Lattice constant a: calculated and measured

Au2S (Pn-3m). Calculations give 5.325 Å with PBE, 5.236 Å with PBEsol, 5.276 Å with r²SCAN and 5.304 Å with HSE06. Experiment gives 5.02 Å (Cu2O type, metastable compound), 5.021 Å (diffraction) and 5.021 Å (diffraction).

CuCrS2 (R-3m). Calculations give 3.467 Å with PBEsol. Experiment gives 3.482 Å (rhombohedral).

RhSn2 (I4/mcm). Calculations give 6.433 Å with r²SCAN, 6.494 Å with optB88-vdW, 6.402 Å with PBEsol, 6.446 Å with optB86b-vdW and 6.317 Å with HSE06. In the lab it is 6.412 Å (high-temperature form, CuAl2 type (C16), X-ray diffraction) and 6.411 Å (CuAl2 type).

Zr6FeSn2 (P-62m). Calculations give 8.015 Å with r²SCAN. Measurements give 7.994 Å (polycrystal, powder X-ray diffraction).

Pd2In3 (P-3m1). Calculations give 4.61 Å with PBE, 4.553 Å with r²SCAN, 4.566 Å with PBE0, 4.571 Å with HSE06 and 4.486 Å with LDA. Experiment gives 4.52 Å (D5_13) and 4.535 Å (D5_13).

HgO (P3121). Calculations give 3.776 Å with PBE. Measurements give 3.577 Å (trigonal).

Na2Ba (P63/mmc). Calculations give 7.18 Å with PBEsol. Measurements give 7.393 Å (diffraction).

antifluorite Rb2Se (Fm-3m). Calculations give 7.956 Å with PBEsol, 8.052 Å with r²SCAN and 8.115 Å with PBE. Experiment gives 8.01 Å (cubic) and 8.019 Å (diffraction).

Er8CoGa3 (P63mc). Calculations give 9.915 Å with PBE. In the lab it is 9.918 Å (Pr8CoGa3 type).

LaGeI (P-3m1). Calculations give 4.388 Å with r2SCAN+D3(BJ). In the lab it is 4.272 Å.

Cu2MnAl Heusler alloy. Calculations give 5.845 Å with PBEsol, 5.907 Å with r²SCAN, 6.017 Å with HSE06, 5.931 Å with PBE and 6.011 Å with PBE0. Experiment gives 5.95 Å (L21, 298 K), 5.96 Å (bcc, 298 K), 5.912 Å (cubic) and 5.949 Å (L21, 298 K).

CaTa4O11 (P6322). Calculations give 6.252 Å with optB88-vdW, 6.15 Å with LDA, 6.274 Å with PBE, 6.22 Å with r²SCAN and 6.203 Å with PBEsol. Measurements give 6.23 Å (calciotantite) and 6.217 Å (X-ray diffraction).

K3CrF6 (Fm-3m). Calculations give 8.906 Å with PBE+U and 8.699 Å with PBEsol. Experiment gives 8.54 Å (cubic, X-ray powder diffraction).

PbFCl-type CaHCl (P4/nmm). Calculations give 3.799 Å with HSE06 and 3.807 Å with r²SCAN. In the lab it is 3.851 Å (diffraction).

CeIr2B2C (I4/mmm). Calculations give 3.852 Å with r²SCAN. In the lab it is 3.849 Å.

MgLu (Pm-3m). Calculations give 3.615 Å with LDA. Measurements give 3.7 Å (diffraction) and 3.727 Å (CsCl type, 298 K).